Simulation summary

Within GFN1-xTB (tight binding), PbSn2Si5 [Cmm2] is found to have an atomic volume of 25.6 A^3/atom.
IrTe2 [P-3m1] (+1% biaxial strain in the (0001) plane) was studied in PBE+D3(BJ), where its lowest optical phonon frequency at Γ (imaginary shown as negative) equals 118.6 1/cm.
Within DFT (PBE), In2SbAs [I212121] is found to have a heat of formation of -0.17 eV atom⁻¹.
Mn2Ir3Cu3 [P-4m2] (at 15 GPa) was studied in WC, where its calculated bandgap energy equals 0.00 eV.
Ag2ClBr [P3m1] was studied in DFT (LDA), where its atomic volume equals 25.4 A^3/atom.
Ta3Pb3C4Ge2 [P3m1] was studied in r²SCAN+rVV10, where its atomic volume equals 18.9 A^3/atom.
Within DFT (LDA), ThCr2Si2-type Ir2YSi2 (pressure: 6 GPa) (remark: without LO-TO splitting) is found to have a highest-frequency Γ mode without LO–TO splitting of 537 1/cm.
La2Mn3AuSi4 [P-4m2] was studied in DFT (LDA), where its spin polarization near E_F equals -18.37 % and its highest spin magnetic moment among all atomic sites equals 2.416 Bohr magnetons.
Within DFT (PBE), a sheet of SnGeTe4 is found to have a calculated bandgap energy of 0.00 eV.
A sheet of CuSnO2 (+0.75% biaxial strain in its plane) was studied in DFT (PBEsol), where its lowest optical phonon frequency at Γ (imaginary shown as negative) equals 151.3 1/cm.
AlMo3 [Immm] (under +1.5% shear between [010] and [001]) was studied in PET-OMAD-S (machine-learned potential), where its energy difference ΔE with respect to the unstrained lattice equals 0.608 meV atom⁻¹ and its shear stress σ_s equals 0.871 GPa.
Within DFT (PBEsol), Mn4N [Pm-3m] (remark: doubtful) is found to have a heat of formation of -0.28 eV atom⁻¹. In experiments on Mn4N (Pm-3m), the formation enthalpy is -128.7 kJ/mol, or -0.2668 eV/atom (298 K).
ZnP4 [P4_12_12] (+2.4% uniaxial deformation along [100]) was studied in DFT (PBEsol), where its m_h* (harmonic average over directions) equals 0.494 m₀, its energy difference ΔE with respect to the unstrained lattice equals 2.755 meV atom⁻¹ and its tension-positive uniaxial stress equals 2.206 GPa.
Within DFT (PBEsol), LaNaCs2Cl6 [P4/mmm] is found to have a Hill-averaged shear modulus G_H of 9.72 GPa, a Young's modulus E in the Hill approximation of 25.02 GPa, a C11 of 28.65 GPa, a C12 of 17.11 GPa and a C13 of 7.95 GPa.
Within DFT (LDA), NbTaC2 [P4/mmm] (constrained to the TaNbN2 lattice) (remark: doubtful) is found to have an average Fermi velocity of 8.735 10⁵ m/s.
Within hybrid DFT (HSE06), pyrochlore Ti2Lu2O7 (biaxially strained by -2% in the (001) plane) is found to have a calculated bandgap energy of 3.99 eV.
Within DFT (PBE), w-BN is found to have an atomic volume of 6.0 A^3/atom. Experiment gives BN (F-43m) a volume of 5.91 Å³/atom (diffraction).
α-La2S3 (biaxially strained by +1.5% in the (001) plane) was studied in PET-OMat-S (machine-learned potential), where its atomic volume equals 25.6 A^3/atom. Experimentally, unstrained La2S3 (Pnma) has a volume of 25.78 Å³/atom (diffraction).
MnO2 [P4_2nm] (pressure: 8 GPa) was studied in r²SCAN+rVV10, where its m_e* equals 1.18 m₀.
MoN [P6_3mc] was studied in SevenNet-l3i5 (machine-learned potential), where its C44 equals 24.66 GPa, its isotropic Poisson ratio (VRH) equals 0.413, its longitudinal acoustic velocity (polycrystalline average) equals 6.431 km s⁻¹, its polycrystalline transverse sound velocity equals 2.469 km s⁻¹ and its elastic Debye temperature θ_D equals 363.7 K.
Ge5Sn [I-4m2] (-0.75% uniaxial deformation along [001]) was studied in DFT (PBE), where its density of states within about 0.2 eV of the Fermi energy equals 0.058 states/eV per atom, its energy difference ΔE with respect to the unstrained lattice equals 0.320 meV atom⁻¹ and its tension-positive uniaxial stress equals -0.523 GPa.
GaAlP2 [R3m] (on the lattice of GaAlAs2) was studied in DFT (r2SCAN), where its m_h* (harmonic average over directions) equals 0.243 m₀, its Hill-averaged shear modulus G_H equals 48.53 GPa, its Young's modulus E in the Hill approximation equals 111.2 GPa, its C11 equals 123.2 GPa and its C12 equals 20.62 GPa.
NbN [I41md] was studied in DFT (PBE) (remark: doubtful), where its average high-frequency dielectric constant equals 24.41 and its directionally averaged long-wavelength refractive index equals 4.940.
cubic TiBaO3 (under +0.75% shear between [110] and [001]) was studied in GW (G0W0 from PBE), where its calculated minimum direct band gap equals 3.128 eV. Measurements on unstrained TiBaO3 (Pm-3m) find a band gap of 3.41 eV (thermal gap from high-temperature equilibrium conductivity (above 600 C), conductivity minimum vs PO2).